Simulation summary

HSE06 gives RbCa(OH)3 (P1) a theoretical band gap of 5.8 eV. r2SCAN+rVV10 gives Ni3UO6 (R-3) a net magnetization of 0.2 μ_B/atom. r2SCAN+rVV10 predicts that Na3Fe4O8 (P1) has an atomic volume of 14 Å3/atom. r2SCAN+rVV10 predicts that CsNaLa2O4 (Pmc2_1) has a bulk modulus B of 41 GPa. r2SCAN+U predicts that Ho2CoPa4O14 (C2) has an elastic shear modulus of 71 GPa and an elastic modulus of 190 GPa. HSE06 gives LiLa2AsO6 (R-3) a theoretical band gap of 5.8 eV. PBE gives PbSe (I4/m) a density ρ of 7.24 g/cm^3, a decomposition energy (negative if stable) of 85 meV/atom and a cohesive energy Ec of 3.26 eV/atom. Measurements on PbSe (Fm-3m) find a cohesive energy of 523 kJ/mol, or 2.71 eV per atom (heats of formation). Measurements on PbSe (cubic, Fm-3m) find a density of 8.15 g/cm³. r2SCAN+D4 gives HgTe (Cmcm) an atomic volume of 29 Å3/atom. When HgTe (F-43m) is measured, the volume is 34.01 Å³/atom (diffraction). r2SCAN+rVV10 predicts that tungsten sulfoselenide (WSeS) (Pnma) has a theoretical band gap of 1.2 eV. Experimentally, WSeS (P3m1) has an optical gap of 1.84 eV (film, 1 layer, photoluminescence band centre). r²SCAN predicts that ScPdGa4 (Cmcm) has a density ρ of 6.99 g/cm^3, a decomposition energy (negative if stable) of 38 meV/atom, a cohesive energy Ec of 3.77 eV/atom and a N(EF) of 0.25 per eV per atom. r²SCAN predicts that UTa4C5 (R-3m) (remark: the magnetic order is undecided) has a net magnetization of 0.0 μ_B/atom. r²SCAN gives Ba2Ac4CoIn2 (Immm) (remark: the magnetic order is undecided) a maximum atomic magnetic moment μ_max of 1.47 μB, a volume magnetization μ0M of 0.00 T, an abs(P(EF)) of 0.0 % and an energy advantage of parallel spin alignment over the best alternative arrangement of -1 meV per magnetic atom. r²SCAN predicts that Rb2Ba4S5 (P-3m1) (nonmagnetic calculation) has a density ρ of 3.89 g/cm^3 and a cohesive energy Ec of 4.26 eV/atom. r²SCAN predicts that Co3VSe4 (R3m) has an atomic volume of 21 Å3/atom. r²SCAN gives RbNaCoO(PO4) (P21/m) a density ρ of 3.20 g/cm^3, a decomposition energy (negative if stable) of 55 meV/atom and a cohesive energy Ec of 4.74 eV/atom. HSE06 gives Sr2TeI2 (P-3m1) a theoretical band gap of 3.5 eV.